Calculations on Y2ScBN4 (#8) with DFT (LDA) yield a theoretical smallest valence-to-conduction band gap at the same k-point of 1.847 eV. Experimentally, SrHfO3 (Pnma) has a band gap of 6.1 eV (film, spectroscopic ellipsometry). Calculations on cubic SrHfO3 (Pm-3m) with PW91 yield a theoretical smallest valence-to-conduction band gap at the same k-point of 3.995 eV. Calculations on Sc2InN3 (#164) (+1% uniaxial strain along [0001]) with GW (G0W0@PBE) yield a theoretical smallest valence-to-conduction band gap at the same k-point of 3.158 eV. Calculations on InAl3Sb4 (R3m) with HSEsol yield a theoretical smallest valence-to-conduction band gap at the same k-point of 1.524 eV. Calculations on MgHf2O5 (Cmcm) (+1.5% uniaxial strain along [001]) with DFT-PBEsol yield a theoretical smallest valence-to-conduction band gap at the same k-point of 4.871 eV. Experiment gives unstrained HfO2 (monoclinic, P21/c) a smallest direct gap of 5.61 eV (powder, 300 K, diffuse reflectance). With hybrid DFT (HSE06), we obtain for hafnium(IV) oxide (#29) (+1.5% biaxial strain in the (001) plane) a theoretical smallest valence-to-conduction band gap at the same k-point of 6.221 eV. In experiments on unstrained SiC (3C, F-43m), the smallest direct gap is 6.0 eV (298 K). With GW (G0W0@LDA), we obtain for 2H-carborundum (+0.5% biaxial strain in the (0001) plane) a theoretical smallest valence-to-conduction band gap at the same k-point of 4.890 eV. Calculations on InGaY2N4 (#111) (+1.5% biaxial strain in the (100) plane) with PBE0@PBE yield a theoretical smallest valence-to-conduction band gap at the same k-point of 2.214 eV. With rev-vdW-DF2, we obtain for SnGe7Se8 (#8) (+2% uniaxial strain along [100]) a theoretical smallest valence-to-conduction band gap at the same k-point of 0.848 eV. Calculations on Hf2ZrS5Se (#156) (+0.75% biaxial strain in the (0001) plane) with HSE06@PBE yield a theoretical smallest valence-to-conduction band gap at the same k-point of 2.215 eV. Calculations on Ge3Si3N8 (#146) (+0.5% uniaxial strain along [0001]) with HSE06@PBE yield a theoretical smallest valence-to-conduction band gap at the same k-point of 4.401 eV. Calculations on GaAlPSb (#160) with MS2 yield a theoretical smallest valence-to-conduction band gap at the same k-point of 0.862 eV. Calculations on a sheet of CaH2O2 (+0.75% biaxial strain in its plane) with HSE06@PBE yield a theoretical smallest valence-to-conduction band gap at the same k-point of 5.361 eV. As measured, SnSe2 (P-3m1) has a smallest direct gap of 1.62 eV (optical measurement). With GW (G0W0@LDA), we obtain for 4H-SnSe2 (P63mc) a theoretical smallest valence-to-conduction band gap at the same k-point of 0.844 eV. In the lab, Na2MoO4 (Fd-3m) shows an optical gap of 4.57 eV (absorption edge from [F(R)hv]^2 plot, UV-Vis diffuse reflectance). With DFT-PBE, we obtain for Na2MoO4 (Fd-3m) a theoretical smallest valence-to-conduction band gap at the same k-point of 4.186 eV. Calculations on Na2TaNbO6 (#148) (-3% uniaxial strain along [0001], other dimensions held) with HSE06@PBE yield a theoretical smallest valence-to-conduction band gap at the same k-point of 4.207 eV.